Simulation summary

With rev-vdW-DF2, we obtain for Li2InNiF8 in Cmmm, no. 65 an average volume per atom of 11.3 Å³/atom. With hybrid DFT (HSE06), we obtain for Sc2Te3 (scandium(III) telluride) in Fddd, no. 70 (+1.5% biaxial strain in the (100) plane, other dimensions held) a mean distance to the closest neighbouring atom of 2.910 Å, a shortest Te–X distance (X in the first shell) of 2.906 Å and a longest center-to-vertex distance in the Te coordination polyhedron of 2.989 Å. Calculations on InAl2B2As5 in P1, no. 1 (P1 order with 50% unlike pairs) with hybrid DFT (HSE06) yield a density of 4.758 g/cc, a mean distance to the closest neighbouring atom of 2.229 Å, a lattice parameter a of 6.650 Å, a b lattice parameter of 6.656 Å and a lattice parameter c of 10.06 Å. With PBEsol+DMFT, we obtain for Ca2RhZnO6 in C2/m, no. 12 (at 10 GPa) a largest lasting magnetic moment of any d shell in the paramagnetic regime of 1.495 μ_B and a highest instantaneous on-site magnetic moment of the d electrons of 2.035 μ_B. Calculations on YTaO4 (yttrium tantalate) in I41/a, no. 88 (at 20 GPa) with DFT (r2SCAN) yield an average volume per atom of 11.0 Å³/atom. Experimentally, YTaO4 (P2/c) at ambient pressure has a volume of 12.25 Å³/atom (diffraction). With r2SCAN+rVV10, we obtain for NiPdIn2 in Pmm2, no. 25 (+1% biaxial strain in the (001) plane) a density of states within about 0.4 eV of the Fermi energy of 0.395 states/eV per atom, a strain energy per atom of 2.029 meV/atom and an avg. in-plane stress (+ = tension) of 1.897 GPa. With DFT (r2SCAN), we obtain for InGa6N7 in R3m an effective mass of electrons of 0.15 m_0. Calculations on Ag2Sn3Pb in Pn-3m with DFT (PBEsol) (remark: without LO-TO splitting) yield an ω_max(Γ) of 137 cm⁻¹. Calculations on S in I4/mmm with HSE06+D3(BJ) yield an elastic modulus C13 of -0.11 GPa, an elastic modulus C33 of 34.82 GPa, an elastic modulus C44 of 6.60 GPa and an isotropic Poisson ratio (VRH) of 0.281. Experiment gives S (amorphous, glassy) a Poisson's ratio of 0.379 (273 K). Calculations on MnFe2Si in P4/mmm, no. 123 (spins parallel) with DFT (LDA) yield a density of states within about 0.4 eV of the Fermi energy of 0.829 states/eV per atom, a spin polarisation near the Fermi level of 72.60 % and a largest on-site spin moment of 2.397 μ_B. With vdW-DF-C09, we obtain for FeNiTi2O6 in R3, no. 146 a density of states within about 0.2 eV of the Fermi energy of 0.673 states/eV per atom, a spin polarisation near the Fermi level of -100 % and a largest on-site spin moment of 3.638 μ_B. With DFT (r2SCAN), we obtain for Cd7S2Se2Te3 in C2/m, no. 12 a density of 6.735 g/cc, a mean distance to the closest neighbouring atom of 2.799 Å, a lattice parameter a of 18.00 Å, a b lattice parameter of 4.055 Å, a lattice parameter c of 10.15 Å and a β angle of the conventional unit cell of 112.1 deg. With DFT (PBEsol), we obtain for Mn3Co3Ni2 in Immm (+2% biaxial strain in the (100) plane) a density of states within about 0.2 eV of the Fermi energy of 1.122 states/eV per atom, a spin polarisation near the Fermi level of 27.25 %, a largest on-site spin moment of 2.736 μ_B, a strain energy per atom of 3.066 meV/atom and an avg. in-plane stress (+ = tension) of 2.337 GPa. Calculations on CO2 in P42/mnm (at 1.5 GPa) with r2SCAN+D3(BJ) (remark: doubtful) yield a hole effective mass (harmonic mean over directions) of 2.516 m_0. Calculations on SbF3 (antimony trifluoride) in Ama2, no. 40 with HSE06+D3 (remark: doubtful: two programs disagree under rev-vdW-DF2) yield a b lattice parameter of 7.452 Å and a lattice parameter c of 5.009 Å. Experimentally, SbF3 (Ama2) has a = 7.26, b = 7.46, c = 4.95 Å (single crystal, single-crystal diffraction, on the paper's own axes). Calculations on Ta5W4Mo in P4/mmm, no. 123 with DFT (r2SCAN) yield a B0 of 254 GPa. Calculations on Pd6AuAl2 in Fmmm, no. 69 with DFT (r2SCAN) yield a density of states within about 0.2 eV of the Fermi energy of 0.359 states/eV per atom, a modulus of rigidity (Hill average) of 44.74 GPa, an aggregate Young's modulus Y (VRH) of 123.4 GPa, an isotropic Poisson ratio (VRH) of 0.379, a longitudinal wave speed cL in a polycrystal of 4.569 km s⁻¹ and a polycrystalline transverse sound velocity of 2.014 km s⁻¹. Calculations on LaAg2Cd2 in I4/mmm, no. 139 (on the lattice of LaAg2Sn2) with DFT (r2SCAN) yield a mean distance to the closest neighbouring atom of 2.920 Å and an average Cd-site bond length (5 nearest neighbors) of 2.774 Å. Calculations on Cu2CdGeS2Te2 in Fmm2, no. 42 (+1.5% uniaxial strain along [001]) with DFT (LDA) (remark: doubtful: the gap is so narrow that the bands may be crossed or inverted) yield a calculated direct band gap of 0.046 eV. Calculations on C24H20O4 in P21/c, no. 14 (at 4 GPa) with rVV10 yield a calculated bandgap of 0.22 eV. Calculations on Cu2Al in C2/c, no. 15 with DFT (r2SCAN) yield an average Cu-site bond length (12 nearest neighbors) of 2.596 Å. Calculations on CrIr2Sn in Fm-3m with HLE17 yield a calculated bandgap of 0.00 eV. With DFT (PBEsol), we obtain for HgZn3S4 in P3m1, no. 156 (+1% biaxial strain in the (0001) plane) an average volume per atom of 20.9 Å³/atom. Calculations on Rh3Zn in Imm2, no. 44 (+1.5% biaxial strain in the (100) plane, other dimensions held) with v2-sregTM yield a density of states within about 0.2 eV of the Fermi energy of 0.762 states/eV per atom and an average electron speed at the Fermi level of 3.918 10⁵ m/s. With DFT (r2SCAN), we obtain for Cs2Rb2KCuSb2 in R-3m (-1% biaxial strain in the (10-10) plane) (remark: doubtful) a hole effective mass (harmonic mean over directions) of 1.662 m_0. With B3PW91, we obtain for chalcopyrite CdSnP2 in I-42d (+2% biaxial strain in the (100) plane, other dimensions held) a calculated bandgap of 1.28 eV. When unstrained CdSnP2 (chalcopyrite, I-42d) is measured, the band gap is 1.17 eV (298 K, direct). Calculations on Ca2TiSnO6 in Fm-3m, no. 225 with DFT (PBEsol) (remark: doubtful) yield a hole effective mass (harmonic mean over directions) of 1.089 m_0. Calculations on Sc2RuCu in Fm-3m, no. 225 with HISS yield an elastic modulus C44 of 56.62 GPa, an isotropic Poisson ratio (VRH) of 0.317, a longitudinal wave speed cL in a polycrystal of 5.543 km s⁻¹, a polycrystalline transverse sound velocity of 2.871 km s⁻¹ and a θD from elastic constants of 375.1 K. With hybrid DFT (HSE06), we obtain for BeHgPbSe4 in C2, no. 5 a calculated bandgap of 0.80 eV. With PET-OMat-S (machine-learned potential), we obtain for Mn3FeAl4 in P4/mmm, no. 123 (remark: doubtful: it relaxed to a cell whose proportions differ from the given one's by over 8%) a lowest q = 0 optical phonon frequency ν_opt (minus sign if imaginary) of 110.6 cm⁻¹. Calculations on NiPtCuAl5 in P4mm, no. 99 with DFT (r2SCAN) yield an E_form of -0.47 eV/atom. Calculations on KMgBi in P4/nmm with DFT (PBEsol) yield a lowest q = 0 optical phonon frequency ν_opt (minus sign if imaginary) of 54.41 cm⁻¹.